First-principles data

[GGA-PBEsol] LuTaO₄ (lutetium tantalate) (P4̄m2, #115), at 6 GPa: atomic volume = 10.5 Å3/atom; vs experiment: LuTaO4 (P2/c) at ambient pressure: volume = 11.92 Å³/atom (diffraction)
[PBE+D3] NaTlSb₂S₄ (C2/m, #12): atomic volume = 24.9 Å3/atom
[HSE03] SrSn3O4 (Cm): computed E_gap = 1.13 eV
[PET-OMat-S (machine-learned potential)] oP10-chromium tetraboride: heat of formation = -0.29 eV per atom
[DFT-LDA] CoPd (P6₃/mmc, #194): net spin moment = 1.08 μB/atom; vs experiment: CoPd (Fm-3m): saturation moment per atom = 1.16 μB (extrapolated to 0 K and infinite field, magnetic induction)
[GGA-PBEsol] α-Ga₄GeO₈: atomic volume = 10.9 Å3/atom; vs experiment: volume = 10.84 Å³/atom (diffraction)
[GGA-PBEsol] ordered AlIn₀.₅Ga₀.₅O₃ (R3, #146), +1.6% uniaxial strain along [11-20]: atomic volume = 9.8 Å3/atom
[GGA-PBEsol] VMnB₂ (Amm2, #38): net spin moment = 0.33 μB/atom
[GGA-PBE] rutile tungsten dioxide: electronic density of states near the Fermi level (within about 0.2 eV) = 0.309 states/eV per atom
[GGA-PBEsol] ZrVTe₈ (P422, #89), +1% uniaxial strain along [110], other dimensions held: electronic density of states near the Fermi level (within about 0.2 eV) = 0.388 states/eV per atom, spin polarization ratio near the Fermi energy = 17.93 %, maximum local spin moment = 0.618 μ_B, strain energy = 0.739 meV/atom, axial stress under uniaxial loading (tensile positive) = 0.789 GPa
[rSCAN] Zr₂SnPtS₈, two-dimensional crystal: EA = 5.58 eV
[GGA-PBE] ordered W₀.₅Mo₀.₅Sb (P6̄m2, #187), +1.6% biaxial strain in the (10-10) plane: unit cell dimension c = 7.371 angstrom, density ρ = 10.70 g/cm^3, average nearest-neighbor distance = 2.754 angstrom, minimum distance from Sb to its nearest neighbors = 2.752 angstrom, d_max from Sb to its first coordination shell = 2.770 angstrom, out-of-plane strain normal to (101̄0) = -1.781 %
[DFT-LDA] InAgO (Cmme, #67) (remark: doubtful: it includes the strain energy of another functional's geometry): heat of formation = -0.39 eV per atom
[GGA-PBE] ordered Sc₀.₂Ga₀.₄Al₀.₄N (P1̄, #2): density ρ = 5.316 g/cm^3, average nearest-neighbor distance = 2.058 angstrom, unit cell dimension a = 5.205 angstrom, cell parameter along the b axis = 6.004 angstrom, unit cell dimension c = 6.735 angstrom
[PBE+D3(BJ)] Mo₃SnS₈, two-dimensional crystal: computed E_gap = 0.00 eV
[r²SCAN+rVV10] In₃P₂Sb (Imm2, #44), on the lattice of In3As2Sb: computed E_gap = 0.00 eV
[DFT-LDA] ordered ScIn₀.₅Ga₀.₅O₃ (R3, #146), +1.5% shear strain between [0001] and [11-20] (remark: doubtful): hole effective mass m_h* harmonically averaged over directions = 1.874 m_e
[GGA-PBEsol] α-PbO2-type titania: aggregate shear-wave velocity V_S = 4.494 km s⁻¹, Θ_D (elastic) = 692.8 K; vs experiment: TiO2 (phase not stated): Debye temperature = 760 K (limit as T approaches 0 K); TiO2 (rutile, P42/mnm): transverse speed of sound = 5.4 km/s (single crystal)
[PET-OMat-S (machine-learned potential)] ordered Ta₀.₅Nb₀.₅P (Imm2, #44): polycrystalline shear modulus in the Voigt-Reuss-Hill approximation = 111.8 GPa, E_VRH = 282.1 GPa
[PBE+U] K₈Cu₃Co₂O₁₀ (Cm, #8): unit cell dimension a = 10.02 angstrom, cell parameter along the b axis = 14.43 angstrom, unit cell dimension c = 6.156 angstrom, β angle of the conventional unit cell = 114.4 deg
[r²SCAN] CuZn (R3̄m, #166), +2.25% biaxial strain in the (0001) plane, other dimensions held: electronic density of states near the Fermi level (within about 0.2 eV) = 0.266 states/eV per atom
[GGA-PBE] W₂AuAl₅ (P4/mmm, #123), at 15 GPa: electronic density of states near the Fermi level (within about 0.2 eV) = 0.192 states/eV per atom
[PBE0] Pb₃STe₂ (I4/mmm, #139): computed E_gap = 1.34 eV
[PBEsol+SOC] hcp lanthanum, -0.8% biaxial strain in the (0001) plane: electronic density of states near the Fermi level (within about 0.2 eV) = 1.946 states/eV per atom, mean Fermi speed = 3.357 10⁵ m/s
[EAM (force field)] CoPtAl₂ (P3m1, #156) (remark: doubtful: it relaxed to a cell whose proportions differ from the given one's by over 8%): lowest Γ-point phonon frequency excluding acoustic modes (imaginary reported as negative) = 20.75 cm-1
[DFT-LDA] CsCl-type AuZn (remark: without LO-TO splitting): ω_max(Γ) = 149 cm-1
[MACE-MPA-0 (machine-learned potential)] InAlP2 (R3m), at 8 GPa: atomic volume = 21.7 Å3/atom
[r²SCAN] RuNbO₄ (Cmmm, #65): heat of formation = -2.04 eV per atom
[PBE+D3(BJ)] Bi2O2S (I4/mmm): atomic volume = 17.9 Å3/atom
[WC] VC (P-6m2), -2% biaxial strain in the (0001) plane: atomic volume = 8.9 Å3/atom; vs experiment: unstrained VC (Fm-3m): volume = 9.14 Å³/atom (diffraction)
[PW91] AuGaTe2 (R3m), on the lattice of AuInTe2: mean Fermi speed = 3.671 10⁵ m/s
[GGA-PBEsol] ReNi₂Si (Fm3̄m, #225), on the lattice of MnNi2Si (remark: doubtful): maximum local spin moment = 0.000 μ_B